In4GaAsBi4 in R3m was studied in optB88-vdW, where its computed band gap E_g equals 0.00 eV. Within hybrid DFT (HSE06), K2Te in P4/nmm is found to have a ρ of 2.690 g/cc, a mean nearest-neighbor separation of 3.464 Å, a cell parameter a of 5.302 Å, a c-axis length of 9.037 Å and a mean first-shell distance at the K site of 3.909 Å. When K2Te (fluorite, Fm-3m) is measured, the density is 2.52 g/cm³ (pycnometric). Within DFT (LDA), Sc6Ga2N in Fm-3m (+1% biaxial strain in the (001) plane, other dimensions held) is found to have an electronic DOS in a window of about ±0.2 eV centered on the Fermi energy of 0.868 states/eV per atom. Within DFT (r2SCAN), BaScTe2F in P4/mmm is found to have a ρ of 5.335 g/cc, a mean nearest-neighbor separation of 2.721 Å, a cell parameter a of 5.815 Å, a c-axis length of 4.202 Å and a mean bond length between the Te site and its 2 nearest neighbours of 2.907 Å. AuYSrSeTe2 in Cmcm was studied in SevenNet-0 (machine-learned potential), where its V/N equals 29.1 A^3/atom. BeMgGe2P4 in I-4 (biaxially strained by -2% in the (110) plane) was studied in hybrid DFT (HSE06), where its lowest zone-center optical phonon frequency (negative if imaginary) equals 119.7 cm⁻¹. Within AM05, CdHfF6 in Fm-3m is found to have a V/N of 18.8 A^3/atom. Within SevenNet-l3i5 (machine-learned potential), rock-salt ScSe in Fm-3m (+0.75% biaxial strain in the (110) plane) (remark: without LO-TO splitting) is found to have a top zone-centre optical mode of 230 cm⁻¹. Within DFT (r2SCAN), Ga2PdHf in P4/mmm is found to have a formation enthalpy of -0.57 eV/atom. Within DFT-PBEsol, In2Al3ZnCa3 in P-62m is found to have a formation enthalpy of -0.33 eV/atom. Li2AcAlTeSe2S in P1 was studied in MACE-MPA-0 (machine-learned potential), where its V/N equals 24.9 A^3/atom. GeBi2Te4 in R-3m (at 1.5 GPa) was studied in GFN1-xTB (tight binding) (remark: without LO-TO splitting), where its top zone-centre optical mode equals 181 cm⁻¹. Experiment gives GeBi2Te4 (R-3m) at ambient pressure a highest zone-centre phonon of 159.8 cm⁻¹ (single crystal, 4 K, Raman scattering). Al2Co3V in P4/mmm was studied in DFT-PBEsol, where its lowest zone-center optical phonon frequency (negative if imaginary) equals 153.9 cm⁻¹. RuNi2Al3 in P4/mmm was studied in PET-OMat-S (machine-learned potential), where its bulk modulus B_0 equals 167 GPa. famatinite Cu3SbS4 in I-42m was studied in vdW-DF3-opt1, where its electronic DOS in a window of about ±0.4 eV centered on the Fermi energy equals 0.366 states/eV per atom. Within DFT (r2SCAN), Al2Au2SSe3 in C2 is found to have a bulk modulus B_0 of 32 GPa. Within r2SCAN+rVV10, TaW4 in R-3m is found to have an electronic DOS in a window of about ±0.2 eV centered on the Fermi energy of 0.360 states/eV per atom. NiMo in P4/mmm was studied in hybrid DFT (HSE06), where its computed band gap E_g equals 0.00 eV. Within PET-OMat-S (machine-learned potential), InSbSnS in R3m is found to have a lowest zone-center optical phonon frequency (negative if imaginary) of 44.38 cm⁻¹. Within DFT-PBEsol, Ru3Nb2Y in P4/mmm is found to have an electronic DOS in a window of about ±0.2 eV centered on the Fermi energy of 0.924 states/eV per atom, a Hill shear modulus of 62.07 GPa, an isotropic Young's modulus in the Voigt–Reuss–Hill (VRH) scheme of 165.8 GPa, an elastic constant C11 of 301.1 GPa, an elastic constant C12 of 111.8 GPa and an elastic constant C13 of 127.0 GPa. InCdSbSe in R3m (at the lattice parameters of CdInAsSe) was studied in DFT (r2SCAN), where its mean nearest-neighbor separation equals 2.618 Å and its mean bond length between the Sb site and its 4 nearest neighbours equals 2.689 Å. ZrAuBr6 in P-1 was studied in r2SCAN+rVV10+SOC, where its formation enthalpy equals -1.19 eV/atom. Within optB88-vdW, Au2Ca2AsP in P3m1 is found to have a lowest zone-center optical phonon frequency (negative if imaginary) of 44.42 cm⁻¹. V10InGa in C2/m was studied in PET-OMAD-S (machine-learned potential), where its V/N equals 13.6 A^3/atom. Within hybrid DFT (HSE06), Sc6In4AlGa in I4/mmm is found to have a V/N of 21.2 A^3/atom. Within rev-vdW-DF2, Zn3Ni3Si in R-3m is found to have a computed band gap E_g of 0.00 eV. Within PET-OMat-S (machine-learned potential), Ti2VRh in P4/mmm is found to have a V/N of 14.9 A^3/atom. TaSc2LiO6 in R3 (biaxially strained by +0.75% in the (0001) plane) was studied in GW (G₀W₀@PBEsol), where its computed E_g^dir equals 6.329 eV. AlScCu2Cl8 in C2 was studied in HLE16, where its mean electronic dielectric constant ε_∞ equals 2.672 and its orientationally averaged refractive index in the long-wavelength limit equals 1.635. Within DFT (LDA), WZnBa2S6 in Fm-3m is found to have an electronic DOS in a window of about ±0.2 eV centered on the Fermi energy of 0.240 states/eV per atom. NbHf2CN2 in I4/mmm was studied in DFT (r2SCAN), where its resistivity ρ at 300 K equals 23.3 uOhm cm. KRb3Li2Bi2 in Pm was studied in DFT (r2SCAN), where its formation enthalpy equals -0.55 eV/atom.